Computed values

[vdW-DF3-opt2] InB2P2Sb (P3m1): density of states within about 0.2 eV of the Fermi level = 0.158 states/eV per atom
[rigid-ion Morse (force field)] SrSiO3 (R-3) (remark: without LO-TO splitting): top optical phonon = 878 cm⁻¹
[GW (G₀W₀@PBEsol)] indium gallium aluminum phosphide In3GaAl2P6 (P-4m2): calculated smallest direct gap = 2.100 eV
[r²SCAN] PbB2Se2S2 (C2): mean electron mass = 0.88 electron masses
[PET-OMat-S (machine-learned potential)] Lu3TeS2 (P-3m1): elastic constant C44 = 59.97 GPa, Poisson's ratio (Hill average) = 0.327, longitudinal speed of sound in a polycrystal = 3.784 km/s, transverse speed of sound in a polycrystal = 1.918 km/s, elastic Debye temperature = 228.3 K
[PET-OMat-S (machine-learned potential)] wurtzite zinc telluride (P63mc), -1.2% (0001) biaxial strain: energy relative to the unstrained cell = 2.591 meV/atom, mean in-plane stress, positive in tension = -1.206 GPa
[r²SCAN] BaSrAgBi (F-43m), +3% biaxial strain in the (111) plane: volume = 36 Å³ per atom
[mTASK] cadmium copper vanadium oxide CdCuVO4 (Cm): density of states within about 0.2 eV of the Fermi level = 0.383 states/eV per atom, spin polarisation near the Fermi level = 56.15 %, largest spin moment on one atom = 0.927 μB
[GGA-PBEsol] K2CaH3F (Immm): lowest optical phonon at the zone centre (negative if imaginary) = 66.62 cm⁻¹, mean electronic relative permittivity = 2.768, long-wavelength refractive index (mean over directions) = 1.664
[HSE] 2H-zinc selenide, +1% axial strain in the [11-20] direction: calculated band gap = 2.4 eV [expt.: unstrained ZnSe (wurtzite, P63mc): band gap 2.8 eV (0 K, direct)]
[r²SCAN] nickel diphosphide (P21/c): bulk modulus = 131 GPa
[HSE06+D3(BJ)] ordered ZnTe0.5S0.5 (P1): calculated band gap = 2.0 eV [expt.: ZnTe0.5S0.5 (alloy): band gap 2.36 eV]
[GGA-PBEsol] Ba2Ag2O3 (C2/m): shear modulus (Hill average) = 17.36 GPa, Young's modulus (Hill average) = 46.67 GPa, highest zone-centre vibration of the computed cell = 612.4 cm⁻¹, Poisson's ratio (Hill average) = 0.345, longitudinal speed of sound in a polycrystal = 3.556 km/s, transverse speed of sound in a polycrystal = 1.731 km/s
[r²SCAN] Cd5SSe2Te2 (R3m): mean electron mass = 0.09 electron masses
[r²SCAN] magnesium mercury zinc sulfide Mg2HgZnS4 (P3m1), under 4 GPa: lowest optical phonon at the zone centre (negative if imaginary) = 21.42 cm⁻¹, mean electronic relative permittivity = 5.032, long-wavelength refractive index (mean over directions) = 2.243
[HSE] LuTi2Ga4 (I4/mmm), +2.4% uniaxial strain along [001]: lowest optical phonon at the zone centre (negative if imaginary) = 71.62 cm⁻¹
[HSE] GaPd2Cu intermetallic (Fm-3m): volume = 14 Å³ per atom
[GGA-PBEsol] CaHfCu2 intermetallic (P4/mmm): resistivity at 300 K = 29 μΩ cm
[GGA-PBEsol] Ga3AlSb2As2 (Pm): volume = 26 Å³ per atom
[SCAN] strontium calcium mercury germanide SrCaHgGe (I-4m2) (remark: doubtful: the gap is so narrow that the bands may be crossed or inverted): calculated band gap = 0.1 eV
[HSE] yttrium nickel boride YNiB2 (Amm2), +1.5% axial strain in the [100] direction: density of states within about 0.2 eV of the Fermi level = 0.338 states/eV per atom, mean Fermi velocity = 4.068 10⁵ m/s, energy relative to the unstrained cell = 1.755 meV/atom, uniaxial stress, positive in tension = 2.658 GPa
[GGA-PBEsol] BaCaPH (P63mc): volume = 26 Å³ per atom
[rVV10] tin magnesium selenide SnMgSe2 (P63mc), -0.8% axial strain in the [1-100] direction: lowest optical phonon at the zone centre (negative if imaginary) = 20.19 cm⁻¹
[r²SCAN+D4] copper sulfate (I-4): volume = 12 Å³ per atom [expt.: CuSO4 (Pnma): volume 11.27 Å³/atom (100 K, diffraction)]
[GGA-PBEsol] scandium palladium phosphide ScPdP (F-43m): energy of formation = -1.1 eV per atom
[GGA-PBEsol] Mn2Co3In intermetallic (Cmmm): bulk modulus = 196 GPa
[evGW0@PBEsol] orthorhombic LaScO3 (Pnma), +0.8% biaxial strain in the (001) plane: calculated smallest direct gap = 7.190 eV [expt.: unstrained LaScO3 (Pnma): band gap 6.0 eV (onset of optical conductivity)]
[r²SCAN] scandium niobium tin germanide Sc2Nb2SnGe (Imma) (remark: doubtful: the cell and its end members may not have kept one structure): energy of mixing from ScNbGe and ScNbSn in the P4/nmm structure = 24.16 meV/atom
[HSE] Al5P2SbAs2 (C2): calculated band gap = 1.9 eV
[PET-MAD-S 1.6+D3(BJ) (machine-learned potential)] CdZn3Se2Te2 (Cm), +3.6% (001) biaxial strain: volume = 28 Å³ per atom
[DFT-LDA] InB4N5 (Imm2), at 4.5 GPa: calculated band gap = 1.8 eV
[rev-vdW-DF2] rock-salt scandium monosulfide, -2.25% axial strain in the [001] direction: density of states within about 0.2 eV of the Fermi level = 0.503 states/eV per atom, mean Fermi velocity = 7.510 10⁵ m/s, energy relative to the unstrained cell = 8.053 meV/atom, uniaxial stress, positive in tension = -6.889 GPa